DFT results

Compound  Space group  System  Method  Remark  Result  measured
Pt5InP  #123  neutral P vacancy, supercell size: 28 atoms, reference: pure elements  MACE-MPA-0 (machine-learned potential)  -  formation energy 2.83 eV  -
InGa2AlO6  #146  neutral Ga vacancy (site 2 of 2), 40-atom simulation cell  PBE  -  total magnetic moment per cell 3 μB; maximum spin magnetic moment on a single atom 0.406 μB  -
Sr  #229  (311) surface plane, 8.0 Å slab  PBEsol  -  surface energy per unit area 0.46 J/m²  -
WMoN2  #156  -  PET-MAD-S 1.6 (machine-learned potential)  without LO-TO splitting  highest-frequency Γ mode without LO–TO splitting 728 cm⁻¹  -
In2AsSb  #31  (100) surface plane, 6.8 Å slab  PBE+D3(BJ)  -  EA 4.26 eV  -
ZrWN2  #187  -  PBE  -  density of electronic states g(E) within roughly 0.4 eV on either side of the Fermi level 0.391 states/eV per atom  -
InAlO3  #155  Ti replacing Al, 1 out of 8  PBE  doubtful  total magnetic moment per cell 0.481 μB; maximum spin magnetic moment on a single atom 0.445 μB  -
CdZnCl4  P2/m  sheet, 2 layers  PBE0@PBE  -  calculated min. direct gap 6.034 eV  -
β-Ag8SnSe6  -  Zn replacing Ag (site 3 of 5), 1 out of 16  PBE  -  lattice parameter along the a axis 7.976 angstrom; unit cell dimension b 7.940 angstrom; cell length c 11.29 angstrom; mean distance between the dopant and its 2 nearest neighbours 2.499 angstrom; atomic volume change ΔΩ/Ω_0 -0.915 %  -
SrC2-I  -  (110) surface plane, 5.8 Å slab  r²SCAN+D3(BJ)  -  valence band maximum below the vacuum level 4.83 eV  -
Cd2Zn2SeTe3  #160  (11-20) surface plane, 6.7 Å slab  PBE  -  valence band maximum below the vacuum level 5.35 eV  -
Rh2O3  #167  Ni replacing Rh, 1 out of 16  PBEsol  -  total magnetic moment per cell 1.066 μB; maximum spin magnetic moment on a single atom 0.979 μB  -
Au2In2SnSb  Pmm2  Pb substituting for In (site 1 of 4), 1 in 8  PBEsol  -  substitution energy 0.28 eV  -
TiNbRu2  #225  -  WC  -  density of electronic states g(E) within roughly 0.2 eV on either side of the Fermi level 1.066 states/eV per atom; avg. Fermi velocity v_F 3.040 10⁵ m/s  -
HfTiO4  #12  (100) surface plane, 5.1 Å slab  MACE-MPA-0 (machine-learned potential)  -  surface energy per unit area 0.89 J/m²  -
Si  #206  (001) surface plane, d_slab = 10.0 Å, hydrogen termination  PBE  -  valence band maximum below the vacuum level 4.30 eV  -
cubic perovskite SrTiO3  -  neutral O vacancy, 40-atom simulation cell  PBEsol  doubtful: the moment doesn't fit the electron count, so bands are partly filled on this k-mesh  total magnetic moment per cell 1.123 μB; maximum spin magnetic moment on a single atom 0.121 μB  -
β-Y2Si2O7  -  (110) surface plane, 5.4 Å slab  PBEsol  -  average nearest-neighbor distance ⟨d_NN⟩ 1.734 angstrom; film thickness (nucleus to nucleus) 4.143 angstrom; min. internuclear distance 1.622 angstrom  -
TiVO4  #119  -  PBE  -  V/N 11.3 Å3/atom  -
VMoO2  P-3m1  (10-10) surface, 7.1 Å film  PBEsol  doubtful: the cells may differ in a second way, such as a distortion that only some of them made, so their differences needn't come from the stated change  work function Φ 3.98 eV  -
IrPtSi2  -  slab model of the (100) surface, approximately 7 Å thick, indexed in the ordered unit cell, with Ru on the outermost Ir sites  HSE06  doubtful: this k-mesh is coarse for a metal  work function Φ 4.91 eV  -
AlBNP  #156  neutral B vacancy, 36-atom simulation cell  PBE0  -  calculated widest DOS gap near the Fermi level E_F 0.600 eV; calculated highest occupied to lowest unoccupied eigenvalue gap 0.000 eV  -
ScAlGa6O12  #1  -  PBE  -  bulk modulus B_0 149 GPa  -
WMoS4  #8  freestanding sheet, 1L  HSE06@PBE  -  calculated min. direct gap 2.348 eV  bulk Mo0.5W0.5S2 (alloy, 2H, P63/mmc): smallest direct gap = 1.94 eV (80 K, reflectance spectroscopy)
YAu4Ag  #216  neutral Y-on-Au antisite, supercell size: 24 atoms, reference: pure elements  PBEsol  doubtful  formation energy -0.34 eV  -
WAs2  #12  neutral As vacancy (6-fold site), in the arsenic-rich limit, using a cell of 36 atoms  r²SCAN  doubtful: it includes the strain energy of another functional's geometry  formation energy 1.39 eV  -
Li2LuIn  Fm-3m  neutral Lu vacancy, 32-atom cell  PBE  -  avg. 1NN radial relaxation around the defect (+ outward, − inward) -0.395 angstrom; greatest distance moved by any host atom 0.395 angstrom  -
Ca3Hg2  #127  (100) surface plane, 4.2 Å slab  PBE  -  work function Φ 2.99 eV  -
Sc2YN3  #164  -  PET-OMAD-S (machine-learned potential)  -  V/N 12.2 Å3/atom  -
PbBr2  #186  freestanding sheet, 1L  GLLB-SC  -  calculated min. direct gap 5.296 eV  bulk PbBr2 (Pnma): band gap = 4.1 eV (8 K, two-photon excitation spectroscopy)
TaNb3P4  #5  -  PET-OMAD-S (machine-learned potential)  -  Hill shear modulus 97.24 GPa; polycrystalline Young's modulus (Hill) 247.8 GPa; highest zone-center phonon frequency of the computed cell 390.8 cm⁻¹; mixing energy relative to NbP and TaP in the I41md structure -1.808 meV atom⁻¹  -
Zr2NbN3  #164  (10-10) surface plane, 5.5 Å slab  SevenNet-0 (machine-learned potential)  -  surface energy per unit area 1.83 J/m²  -